compound	space group	system	expt.	functional	remark	result
SrPbTi₂O₆	P4/mmm, No. 123	-	-	r2SCAN	-	lattice parameter along the a axis 3.925 Å; lattice parameter c 7.858 Å; ρ_calc 6.673 g/cm³; nearest-neighbor distance averaged over all atoms 2.121 Å
ordered Ga₀.₂Al₀.₈As	Cm, No. 8	-	-	PBEsol	doubtful	conduction-band effective mass 0.32 m₀
Sn₂Al	I4/mmm, No. 139	-	-	WC	-	average DOS within approximately ±0.2 eV of the Fermi level 0.570 states/eV per atom
ScIn3N4	Pm-3m	-1.5% biaxial strain in the (001) plane	-	PBE	-	E_strain 5.090 meV/atom; ⟨σ∥⟩ (tension positive) -4.455 GPa
ordered Cs₀.₅Rb₀.₅I₄	Pc, No. 7	-	-	PET-MAD-S 1.6 (machine-learned potential)	-	V/N 47.2 Å3/atom
Zr₂Te₃	R3̄, No. 148	under uniaxial strain of +0.5% in the [0001] direction	-	PBEsol	-	V/N 27.1 Å3/atom
GdRh₂Pt₂	Fddd, No. 70	-	-	PBE+U	-	V/N 19.3 Å3/atom
Ta₂O₅	Pmmn, No. 59	external pressure of 3 GPa	Ta2O5 (Amm2) at ambient pressure: band gap 4.0 eV (powder, diffuse reflectance)	PBE	-	computed direct band gap 2.777 eV
CrMn₃P₄O₁₆	Pm, No. 6	-	-	PBE+U	-	V/N 11.9 Å3/atom
CsPbBr₂Cl	P4/mmm, No. 123	-1% biaxial strain parallel to (110)	-	PBE	-	E_strain 0.931 meV/atom; ⟨σ∥⟩ (tension positive) -0.337 GPa
LuGe₂	Cmmm, No. 65	+1% biaxial strain parallel to (100)	-	rev-vdW-DF2	-	average DOS within approximately ±0.2 eV of the Fermi level 0.377 states/eV per atom; E_strain -0.883 meV/atom; ⟨σ∥⟩ (tension positive) 1.002 GPa
GeS2	P42/nmc	-4.5% biaxial strain in the (001) plane	unstrained GeS2 (I-42d): volume 22.88 Å³/atom (diffraction)	LDA	-	V/N 19.9 Å3/atom
NbWMo₂S₈	Pmm2, No. 25	under uniaxial strain of -3% in the [100] direction	-	PBE+D3(BJ)	-	d_max from Nb to its first coordination shell 2.456 Å; mean transverse strain ε_trans 0.491 %
rock-salt RbH	Fm3̄m, No. 225	-	volume 27.35 Å³/atom (298 K, diffraction)	PBEsol	-	V/N 25.8 Å3/atom
PbSi₄CGe₄	Imm2, No. 44	-	-	LDA	-	V/N 19.6 Å3/atom
Sn₃CdO₄	Cm, No. 8	at the lattice parameters of Sn₃GeO₄	-	rev-vdW-DF2	-	nearest-neighbor distance averaged over all atoms 2.203 Å; average distance from the Cd site to its 2 nearest neighbors 2.305 Å
NbGeO4	P2/c	-	-	PBE	-	V/N 10.9 Å3/atom
ordered W₀.₅Mo₀.₅SeTe	P6̄m2, No. 187	under uniaxial strain of +1% in the [112̄0] direction	-	rev-vdW-DF2	-	E_strain 0.991 meV/atom; uniaxial tensile stress (negative in compression) 1.416 GPa
TaNbCN	P4/mmm	+2.4% biaxial strain in the (100) plane, other dimensions held	-	revPBE	-	average DOS within approximately ±0.2 eV of the Fermi level 0.419 states/eV per atom; average Fermi velocity 8.088 10⁵ m/s
CuGaSSe	P3m1	-1% biaxial strain in the (11-20) plane	-	PBE	-	relative change in the (112̄0) interplanar spacing 1.096 %
LaLuAl2O6	I-42m	+1% biaxial strain in the (001) plane	-	PBE	-	conduction-band effective mass 0.77 m₀
PtCo2Si6	Immm	-	-	PBE	-	V/N 13.9 Å3/atom
YInN₂	C2/m, No. 12	under uniaxial strain of -1% in the [100] direction	-	PBEsol	-	V/N 13.4 Å3/atom
ordered Sn₀.₂₅Si₀.₂₅Ge₀.₅O₂	P2/m, No. 10	strained +3.38% in shear between [001] and [010]	-	PBE	-	direction-averaged hole mass mh (harmonic mean) 1.483 m₀; E_strain 4.469 meV/atom; stress in shear 4.241 GPa